Simulation summary

compound & symmetry & system & theory & result & lab value \\
\hline
double perovskite Cs$_{2}$NaYCl$_{6}$ & - & - & PET-MAD-S 1.6 (machine-learned potential) & volume 31.0 A^3/atom & volume = 30.97 Å³/atom (diffraction) \\
La2MoN2O2 & P-6m2 & at 2.5 GPa & PBE+U & theoretical band gap E$_{g}$ 0.00 eV & - \\